r2SCAN run on CsScF4 [P4/mmm] finished: density = 3.78 g/cm³, cohesive energy = 5.26 eV/atom
r2SCAN run on LiBeSb [F-43m] finished: density = 4.17 g/cm³, cohesive energy = 2.88 eV/atom
r²SCAN+rVV10 run on LiHCO3·H2O [P1] finished: volume = 8.2 Å³/atom
HSE06 run on YCuS2 [P212121] finished: calculated band gap = 2.33 eV
HSE06 run on Sr3Be2O5 [P21/c] finished: volume = 14.0 Å³/atom
r²SCAN+rVV10 run on CdTcI2Cl4 [P-1] finished: calculated least direct gap = 0.49 eV
DD-r²SCANH with spin-orbit coupling run on monoclinic NaSbS2 [C2/c] finished: calculated band gap = 1.79 eV; vs lab value: optical gap 1.73 eV (at room temperature, by diffuse reflectance, on a powder)
r²SCAN linear response run on Li2FeCrS4 [P2/m], transition: Néel finished: Curie-Weiss temperature by linear response = -441 K
PBEsol run on Na2SnS3 [C2/m] finished: net moment = 0.00 μB/atom
r²SCAN+U run on CsFeO2 [I-42d] finished: density = 4.94 g/cm³
HSE06 run on anti-Ruddlesden-Popper Sr4P2O [I4/mmm] finished: net moment = 0.00 μB/atom
r2SCAN run on Cs2NbSn5 [Cmcm] finished: calculated band gap = 0.00 eV
r²SCAN+U run on Be2CrF6 [I4/m] finished: largest atomic moment = 2.92 μB, magnetisation = 0.00 T, lead of parallel spins over the best other order = -144 meV per magnetic atom
PBEsol+DMFT at 600 K, paramagnetic run on MnTcI6 [P312], double counting: following, kelvin: 600 finished: gap of the paramagnet by DMFT = 1.5 eV, paramagnet's largest lasting local moment along one axis by DMFT = 4.8 μB, largest instantaneous local moment along one axis by DMFT = 4.81 μB
HSE06 run on Li3Mg2ZnN3 [I-4m2] finished: calculated band gap = 3.04 eV
PBE run on LiNbO3-type LiOsO3 [R3c] finished: net moment = 0.00 μB/atom
PBE run on monoclinic Gd2O3 [C2/m] finished: volume = 14.7 Å³/atom; vs lab value: Gd2O3 (Ia-3): volume 15.70 Å³/atom (diffraction)
HSEsol run on Cs2AgCl4 [P4/mmm] finished: volume = 37.4 Å³/atom
r2SCAN run on Gd2Y3P4 [R-3m] finished: volume = 25.1 Å³/atom
r²SCAN+rVV10 run on MnCoB4 [Pmn21] finished: energy of formation = -0.19 eV/atom
r2SCAN run on MgNiCo3O8 [R-3m] finished: volume = 10.1 Å³/atom
r2SCAN run on ZnBeSiO4 [I212121] finished: net moment = 0.00 μB/atom
r²SCAN+rVV10 run on La2CdO2Se2 [P42/nmc] finished: density = 6.27 g/cm³, energy above competing phases = -21 meV/atom, cohesive energy = 5.66 eV/atom; vs lab value: density 6.239 g/cm³ (tetragonal, calculated from lattice parameters)
r2SCAN run on CsAgBr2 [Cmcm] finished: volume = 34.4 Å³/atom; vs lab value: volume 33.86 Å³/atom (diffraction)